Simulation summary

CaMgCl4 in P4/mmm, No. 123 was studied in DFT (LDA) (remark: doubtful), where its conduction-band effective mass equals 0.41 mₑ. Within WC, InAlSe3 in R-3, No. 148 is found to have an electronic density of states near the Fermi level (within about 0.2 eV) of 0.007 states/eV per atom. Within DFT (PBEsol), rhombohedral elemental antimony in R-3m, No. 166 (+1.5% biaxial strain in the (0001) plane) is found to have a frequency of the lowest Γ-point optical mode (negative values denote imaginary frequencies) of 75.45 cm-1. Within DFT (r2SCAN), L10 iron platinum is found to have a magnetization M of 1.77 Bohr magnetons per atom. Measurements on FePt (P4/mmm) find a net moment of 1.7 μB/atom. Within DFT (PBEsol), MoSiC2 in P3m1, No. 156 is found to have a lattice parameter along the a axis of 3.100 angstrom, a lattice parameter c of 16.47 angstrom, a mass density of 5.384 g cm⁻³ and a mean nearest-neighbor separation of 1.917 angstrom. WRe3B8 in Imm2, No. 44 (+2.4% biaxial strain in the (001) plane, other dimensions held) was studied in DFT (PBEsol), where its mean nearest-neighbor separation equals 1.974 angstrom, its minimum first-shell coordination distance d_min of Re equals 2.263 angstrom and its largest Re–ligand distance in the first coordination shell equals 2.321 angstrom. Within DFT (PBE), rutile tantalum(IV) oxide is found to have a volume per atom of 12.0 Å^3/atom. Experiment gives TaO2 (I41/a) a volume of 11.31 Å³/atom (diffraction). CaAu2ZrS4 in Pc, No. 7 was studied in SevenNet-l3i5 (machine-learned potential), where its modulus of rigidity (Hill average) equals 10.40 GPa and its aggregate Young's modulus Y (VRH) equals 28.79 GPa. KNaTaNbO6 in Pmmm, No. 47 was studied in DFT (PBE), where its calculated bandgap equals 1.84 eV. C49 HfSi2 in Cmcm was studied in DFT (r2SCAN), where its electronic density of states near the Fermi level (within about 0.2 eV) equals 0.219 states/eV per atom. carborundum (SiC) in P6_3/mmc, No. 194 was studied in WC (remark: doubtful: it includes the strain energy of another functional's geometry), where its total energy with respect to the P63mc structure equals 738.7 meV/atom. Within DFT (PBE), G-phase Sc6Ni7Al16 is found to have a volume per atom of 15.3 Å^3/atom. K2TaNbO6 in Fm-3m, No. 225 was studied in DFT (LDA) (remark: doubtful), where its hole effective mass (harmonic mean over directions) equals 1.435 mₑ. Ta2N2PCl in Pc (+2% biaxial strain in the (010) plane, other dimensions held) was studied in DFT (PBE), where its mean nearest-neighbor separation equals 2.237 angstrom, its minimum first-shell coordination distance d_min of P equals 2.546 angstrom and its largest P–ligand distance in the first coordination shell equals 2.563 angstrom. BaK2S2 in P-3m1, No. 164 was studied in WC (remark: doubtful), where its hole effective mass (harmonic mean over directions) equals 2.507 mₑ. GaAlSb2 in P3m1, No. 156 (+1.5% uniaxial strain along [1-100]) was studied in PET-OMat-S+D3(BJ) (machine-learned potential), where its frequency of the lowest Γ-point optical mode (negative values denote imaginary frequencies) equals 41.58 cm-1.